{"formula": "ordered Sc0.25Ga0.5Al0.25N", "sg": "P3m1", "case": "-1.5% isotropic strain within the (0001) plane", "xc": "HSE06 hybrid DFT", "calculated smallest valence-to-conduction band gap at the same k-point [eV]": 3.805}
{"formula": "Mg2ZnAsClI2", "sg": "Pm", "xc": "r2SCAN meta-GGA", "static εr": 7}
{"formula": "BaSrCo3O5", "sg": "Amm2", "xc": "HSE06 hybrid DFT", "remark": "doubtful: the cell isn't fully relaxed", "enthalpy of formation [eV/atom]": -1.8}
{"formula": "SnCd2Te3", "sg": "Ama2", "xc": "PET-OMat-S (machine-learned potential)", "enthalpy of formation [eV/atom]": -0.3}
{"formula": "V2Al3", "sg": "C2/m", "xc": "HSE12", "density of electronic states g(E) within roughly 0.2 eV on either side of the Fermi level [states/eV per atom]": 0.198}
{"formula": "pyrite-type magnesium peroxide", "xc": "DFT-LDA", "calculated smallest valence-to-conduction band gap at the same k-point [eV]": 4.124, "expt.": "MgO2 (Pa-3): optical gap 4.41 eV (nanostructure, UV-Vis absorption)"}
{"formula": "Nb4Ti3Mo2", "sg": "P-3m1", "xc": "MACE-MPA-0 (machine-learned potential)", "Voigt–Reuss–Hill shear modulus [GPa]": 28.27, "Young's modulus (Voigt–Reuss–Hill average) [GPa]": 79.83, "C11 [GPa]": 191.6, "C12 [GPa]": 126.0, "C13 [GPa]": 132.8, "C33 [GPa]": 196.2}
{"formula": "Ti4C3Si", "sg": "Pmm2", "xc": "HISS+SOC", "calculated bandgap [eV]": 0.0}
{"formula": "ScAuIn", "sg": "F-43m", "xc": "r2SCAN meta-GGA", "enthalpy of formation [eV/atom]": -0.7}
{"formula": "Cs3BS2O", "sg": "Pm", "xc": "HLE16", "electron effective mass [m0]": 1.22}
{"formula": "KHg2BSe2S2", "sg": "Pmn2_1", "case": "keeping the AgHg2BSe2S2 lattice", "xc": "SevenNet-l3i5 (machine-learned potential)", "remark": "doubtful: this method may have relaxed the cell to another structure than the given one", "minimum optical phonon frequency ω_min at the Γ point (imaginary modes negative) [cm^-1]": 11.30}
{"formula": "Fe5Sn", "sg": "Cmmm", "xc": "HSE06 hybrid DFT", "calculated bandgap [eV]": 0.0}
{"formula": "SrLaPd2Sb2", "sg": "P-3m1", "xc": "r2SCAN meta-GGA", "remark": "without LO-TO splitting", "ω_max(Γ) [cm^-1]": 191}
{"formula": "PtPdSe4", "sg": "P2_1/c", "xc": "optB86b-vdW", "remark": "doubtful: it includes the strain energy of another functional's geometry", "enthalpy of formation [eV/atom]": -0.2}
{"formula": "Sr2Zn3Al", "sg": "Cm", "xc": "DFT (PBEsol)", "density of electronic states g(E) within roughly 0.2 eV on either side of the Fermi level [states/eV per atom]": 0.565, "Voigt–Reuss–Hill shear modulus [GPa]": 23.26, "Young's modulus (Voigt–Reuss–Hill average) [GPa]": 58.90, "polarization-averaged intraband plasma energy [eV]": 3.553, "direction-averaged ρλ [10⁻¹⁶ Ω m²]": 20.61, "ν_VRH": 0.266}
{"formula": "Na2ScPS4", "sg": "P2/m", "xc": "MACE-MPA-0 (machine-learned potential)", "remark": "without LO-TO splitting", "ω_max(Γ) [cm^-1]": 338}
{"formula": "SrHfIrAl", "sg": "F-43m", "xc": "vdW-DF3-opt1", "minimum optical phonon frequency ω_min at the Γ point (imaginary modes negative) [cm^-1]": 108.4}
{"formula": "CrIr3", "sg": "Pm-3m", "case": "+1.5% biaxial strain in the (110) plane, other dimensions held", "xc": "r2SCAN meta-GGA", "remark": "without LO-TO splitting", "ω_max(Γ) [cm^-1]": 194}
{"formula": "MgNi3S4", "sg": "P-43m", "case": "+1.5% shear, axes [001] and [110]", "xc": "DFT (PBEsol)", "minimum optical phonon frequency ω_min at the Γ point (imaginary modes negative) [cm^-1]": 99.31}
{"formula": "zinc-blende aluminum phosphide", "xc": "DFT-LDA", "calculated smallest valence-to-conduction band gap at the same k-point [eV]": 3.216, "expt.": "smallest direct gap 3.62 eV"}
{"formula": "MgAsTe", "sg": "Pmn2_1", "xc": "DFT (PBEsol)", "density of electronic states g(E) within roughly 0.2 eV on either side of the Fermi level [states/eV per atom]": 0.298, "polarization-averaged intraband plasma energy [eV]": 4.452, "direction-averaged ρλ [10⁻¹⁶ Ω m²]": 21.81}
{"formula": "AlInSSe2", "sg": "Cc", "xc": "r²SCAN+D3(BJ)", "Γ-point frequency of the computational cell's topmost phonon branch [cm^-1]": 497.4}
{"formula": "Li3AgGe2O6", "sg": "P21", "xc": "DFT (PBEsol)", "mean clamped-ion dielectric constant": 3.674, "directionally averaged long-wavelength refractive index": 1.917}
{"formula": "Sn3Si4C3", "sg": "R3m", "case": "+3% biaxial strain in the (0001) plane, other dimensions held", "xc": "PET-OMat-S (machine-learned potential)", "remark": "without LO-TO splitting", "ω_max(Γ) [cm^-1]": 763}